DFT results

At the DFT-LDA level, a 2D sheet of BiSbSe2Te [P2/m] (1L) shows a cleaving energy of 0.31 J m-2.
In the lab, In (phase not stated) shows a band gap of 0 eV (a metal, no gap). At the revPBE+D3(BJ) level, In [P63/mmc] shows a theoretical band gap of 0.00 eV.
In experiments on Ba2N (R-3m), the volume is 35.03 Å³/atom (293 K, diffraction). According to PET-OMat-S (machine-learned potential), Ba2N [R-3m] has a mean atomic volume of 35.8 Å^3/atom.
At the SCAN level, a neutral Al-on-In antisite in Al3InN4 [P-43m] (32-atom cell, from the pure elements) (remark: doubtful: it includes the strain energy of another functional's geometry) shows a defect formation enthalpy ΔHf of -3.47 eV.
According to DFT-LDA, MoReS4 [Pm] has a N(E) within ~0.2 eV of EF of 0.458 states/eV per atom.
According to PET-OMat-S (machine-learned potential), a neutral As-on-P antisite in CuPt-ordered Ga2PAs [R3m] (28-atom cell, from the pure elements) has a defect formation enthalpy ΔHf of 0.10 eV.
Experiment gives Sb (R-3m) a work function of 4.56 eV (approximate, photoelectric threshold). According to GGA-PBEsol, the rhombohedral Sb(0001) surface (slab thickness = 14.7 Å) has a work function φ of 4.26 eV.
According to GGA-PBEsol, MoSi4C5 [R3m] (remark: doubtful: the average over energy may be far from the value at the Fermi level itself, and can even change the other way) has a N(E) within ~0.4 eV of EF of 0.187 states/eV per atom.
As measured, ZnSe (phase not stated) has an ionisation energy of 6.82 eV (photothreshold). According to DFT-LDA, a 2D sheet of ZnSe [P4/nmm] (2-layer) has a valence band maximum below the vacuum level of 5.96 eV.
According to GGA-PBEsol, a neutral Al vacancy in In3AlO6 [R3] (40-atom cell, from the pure elements) (remark: doubtful: it includes the strain energy of another functional's geometry) has a defect formation enthalpy ΔHf of 12.36 eV.
According to GGA-PBEsol, the TiHfCN(11-20) surface [R3m] (slab thickness = 7.8 Å) has a work function φ of 3.37 eV.
As measured, AlSb (F-43m) has a formation enthalpy of -50.4 kJ/mol (298 K). At the r²SCAN level, AlSb [F-43m] shows a formation enthalpy of -0.26 eV atom⁻¹.